First-principles data

1. inverse Heusler Fe$_2$CoGa: BEEF-vdW lattice constant a 5.777 Å
2. cubic gadolinium(III) oxide: rVV10 lattice constant a 10.888 Å [lab value: a = 10.813 Å]
3. Fe1 Ge3 K2 Se8 (P2$_1$, monoclinic): RPBE (remark: it relaxed far from the starting structure) lattice constant a 7.726 Å, lattice constant b 13.906 Å, lattice constant c 18.322 Å, cell angle β 97.31 degrees
4. α-iron tetraphosphide (P2$_1$/c, monoclinic): DFT (LDA) lattice constant a 4.542 Å, lattice constant b 13.471 Å, lattice constant c 6.899 Å, cell angle β 101.51 degrees
5. gamma-Ge3N4 (Fd-3m): DFT (LDA) lattice constant a 8.165 Å [lab value: a = 8.213 Å (powder, X-ray diffraction)]
6. Heusler Pd$_2$TiIn: r2SCAN+D4 lattice constant a 6.385 Å [lab value: a = 6.365 Å]
7. CeAl2 (Fd-3m): PBE+D3 lattice constant a 7.847 Å [lab value: a = 8.06 Å (C15 (Cu2Mg type), diffraction)]
8. Ag5SbS4 (Cmc21): HSE06+D3 lattice constant a 7.720 Å, lattice constant b 12.258 Å, lattice constant c 8.370 Å [lab value: a = 7.833, b = 12.458, c = 8.527 Å (diffraction, on the paper's own axes)]
9. tetragonal diplatinum silicide: r2SCAN+D4 lattice constant a 3.937 Å, lattice constant c 5.930 Å [lab value: a = 3.93, c = 5.92 Å (ZrH2 type)]
10. antifluorite Rb2O (Fm-3m): PBE+D3 lattice constant a 6.759 Å [lab value: a = 6.74 Å (fluorite, X-ray diffraction)]
11. cubic cobalt diselenide: DFT (LDA) lattice constant a 5.683 Å [lab value: a = 5.859 Å]
12. Ba3 Gd2 P4 S16 (Pbcn, orthorhombic): DFT-PBE lattice constant a 19.433 Å, lattice constant c 12.848 Å [lab value: a = 19.127, b = 10.28, c = 12.648 Å (293 K, diffraction, on the paper's own axes)]